Task: estimate the evGW0@r2SCAN result for a neutral Hg antisite on the Se site (HgSe) (next to 3 Cd and 1 Hg) in Hg2Cd2PbSe5 (P1, triclinic) (supercell of 30 atoms) (remark: doubtful: the k-mesh, or the interpolation on it, may be too coarse).
Answer: computed widest gap near the Fermi level 1.629 eV and computed gap between filled and empty levels 1.629 eV

Task: estimate the HSE06 result for MgP2 (Cmce, orthorhombic).
Answer: computed widest gap near the Fermi level 1.345 eV and computed gap between filled and empty levels 1.345 eV

Task: estimate the DD-RSH-CAM result for Ge replacing Nb (GeNb) in NbTlOF4 (C2, monoclinic) (substitution level 1/4) (remark: doubtful).
Answer: computed widest gap near the Fermi level 5.651 eV

Task: estimate the LDA result for In replacing Ge (InGe) in GeO2 (Pnma, orthorhombic) (substitution level 1/8).
Answer: computed widest gap near the Fermi level 2.380 eV and computed gap between filled and empty levels 0.000 eV
When undoped GeO2 (rutile, P42/mnm) is measured, the band gap is 4.68 eV.

Q: What does HSE06 give for AlGa7P7As (Cm, monoclinic)?
A: The computed widest gap near the Fermi level is 2.194 eV and the computed gap between filled and empty levels is 2.194 eV.

Q: What does rev-vdW-DF2 give for cinnabar-type HgO (remark: doubtful: two programs disagree under rev-vdW-DF2)?
A: The computed widest gap near the Fermi level is 1.084 eV and the computed gap between filled and empty levels is 1.084 eV.
In the lab, HgO (Pnma) shows a band gap of 1.9 eV (powder).

Q: What does optB86b-vdW give for a neutral H interstitial (H(i)) in CaH12O6Cl2 (P321, trigonal) (supercell of 42 atoms) (remark: doubtful: the cell's symmetry or starting geometry may have kept it from a lower structure)?
A: The computed widest gap near the Fermi level is 4.812 eV and the computed gap between filled and empty levels is 0.000 eV.

Task: estimate the BEEF-vdW result for ScAs3S6 (P2_1/m, monoclinic).
Answer: computed widest gap near the Fermi level 0.687 eV and computed gap between filled and empty levels 0.687 eV

Q: What does DD-r2SCANH give for Bi replacing Te (BiTe) (next to 2 Sb and 1 Y) in YK2SbTe4 (P2/m, monoclinic) (substitution level 1/16)?
A: The computed widest gap near the Fermi level is 1.315 eV, the net spin moment of the cell is 1 μB and the largest spin moment on one atom is 0.141 μB.

Q: What does HISS give for Co replacing Li (CoLi) in LiK2Sb (Cmcm, orthorhombic) (substitution level 1/8)?
A: The computed widest gap near the Fermi level is 1.656 eV, the computed gap between filled and empty levels is 1.656 eV, the net spin moment of the cell is 2 μB and the largest spin moment on one atom is 1.999 μB.

Task: estimate the HSE06 result for Al7P4As2Sb (R3m).
Answer: computed widest gap near the Fermi level 0.699 eV and computed gap between filled and empty levels 0.699 eV

Task: estimate the TASK result for Sr replacing Ba (SrBa) (8-fold site) in Pd3CaBa2O6 (Fmmm, orthorhombic) (25% Sr-doped).
Answer: computed widest gap near the Fermi level 1.921 eV and computed gap between filled and empty levels 1.921 eV

Q: What does B3PW91 give for ordered Cd0.25Hg0.75S (Pmn2_1, orthorhombic)?
A: The computed widest gap near the Fermi level is 1.265 eV and the computed gap between filled and empty levels is 1.265 eV.

Task: estimate the SOGGA11-X result for Al3Ga3P4Sb2 (Cm, monoclinic).
Answer: computed widest gap near the Fermi level 3.006 eV and computed gap between filled and empty levels 3.006 eV

Task: estimate the PBEsol result for Ca replacing Ag (CaAg) in Cu2AgPS4 (Pmn2_1, orthorhombic) (substitution level 1/4).
Answer: computed widest gap near the Fermi level 0.930 eV and computed gap between filled and empty levels 0.000 eV

Q: What does N12 give for a neutral Mg vacancy (VMg) (site 2 of 3) in Sc2Mg3SiO8 (Cm, monoclinic) (supercell of 28 atoms)?
A: The computed widest gap near the Fermi level is 3.626 eV and the computed gap between filled and empty levels is 0.481 eV.

Task: estimate the vdW-DF-cx result for Ru substituting for In in delafossite CuInO2 (R-3m) (1 in 7) (remark: doubtful).
Answer: computed widest gap near the Fermi level 0.201 eV

Task: estimate the SCAN result for Li replacing Na (LiNa) in GaNaO2 (I-42d, tetragonal) (substitution level 1/8).
Answer: computed widest gap near the Fermi level 3.351 eV and computed gap between filled and empty levels 3.351 eV

Q: What does HSE06 give for Zn5CdSeTe5 (P3m1, trigonal)?
A: The computed widest gap near the Fermi level is 1.886 eV and the computed gap between filled and empty levels is 1.886 eV.

Task: estimate the r²SCAN result for MnLaF5 (C2/c, monoclinic) (remark: not the ground state).
Answer: computed widest gap near the Fermi level 3.094 eV and computed gap between filled and empty levels 3.094 eV

Task: estimate the HSE06 result for a neutral O interstitial (O(i)) in TaZrAlO6 (P4_2nm, tetragonal) (supercell of 36 atoms).
Answer: computed widest gap near the Fermi level 4.797 eV and computed gap between filled and empty levels 4.797 eV

Task: estimate the CAM-B3LYP result for a neutral Ga antisite on the In site (GaIn) (site 1 of 4) in Ga2In2P3As (P1, triclinic) (supercell of 32 atoms).
Answer: computed widest gap near the Fermi level 3.742 eV and computed gap between filled and empty levels 3.742 eV

Q: What does HSE06 give for Lu substituting for Cd in stannite Cu2CdSnS4 (I-42m) (1 in 4) (remark: doubtful)?
A: The computed widest gap near the Fermi level is 0.905 eV.
Measurements on undoped Cu2CdSnS4 (stannite, I-42m) find a band gap of 1.24 eV (300 K, direct, average or recommended value).

Task: estimate the LDA result for IrAsTe (P2_13, cubic).
Answer: computed widest gap near the Fermi level 0.829 eV and computed gap between filled and empty levels 0.829 eV

Q: What does HSE06 give for Hg replacing Tl (HgTl) in TlRbI2 (R3m, rhombohedral) (substitution level 1/7)?
A: The computed widest gap near the Fermi level is 1.921 eV, the computed gap between filled and empty levels is 0.852 eV, the net spin moment of the cell is 1 μB and the largest spin moment on one atom is 0.473 μB.

Q: What does HSE06 give for Au replacing Ge (AuGe) in GeClBr (Pmn2_1, orthorhombic) (substitution level 1/8)?
A: The computed widest gap near the Fermi level is 2.507 eV and the computed gap between filled and empty levels is 0.000 eV.

Q: What does optB88-vdW give for Pt4Ti4GeSi3 (R3m, rhombohedral)?
A: The computed widest gap near the Fermi level is 0.962 eV and the computed gap between filled and empty levels is 0.962 eV.

Q: What does HSE06 give for a neutral Be vacancy (VBe) (site 1 of 2) in Zn3Cd2Be2S7 (Cm, monoclinic) (supercell of 42 atoms) (remark: doubtful: the moment doesn't fit the electron count, so bands are partly filled on this k-mesh)?
A: The computed widest gap near the Fermi level is 2.751 eV, the computed gap between filled and empty levels is 0.000 eV, the net spin moment of the cell is 1 μB and the largest spin moment on one atom is 0.331 μB.

Q: What does N12 give for ordered Si0.5Ge0.5 (P-6m2, hexagonal)?
A: The computed widest gap near the Fermi level is 0.374 eV and the computed gap between filled and empty levels is 0.374 eV.
Experiment gives Si0.5Ge0.5 (alloy, amorphous) an optical gap of 1.45 eV (film, hydrogenated a-Si,Ge:H, about 50 at.% Ge, glow discharge, Tauc plot).

Task: estimate the HISS result for PdCs2H2 (Pnnm, orthorhombic).
Answer: computed widest gap near the Fermi level 2.723 eV and computed gap between filled and empty levels 2.723 eV

Task: estimate the HSE06 result for a neutral Xe interstitial (Xe(i)) in HfMgO3 (R-3, rhombohedral) (supercell of 70 atoms).
Answer: computed widest gap near the Fermi level 5.280 eV and computed gap between filled and empty levels 5.280 eV

Task: estimate the GW (G₀W₀@r2SCAN) result for In3Al3P5As (Pmm2).
Answer: computed widest gap near the Fermi level 1.916 eV and computed gap between filled and empty levels 1.916 eV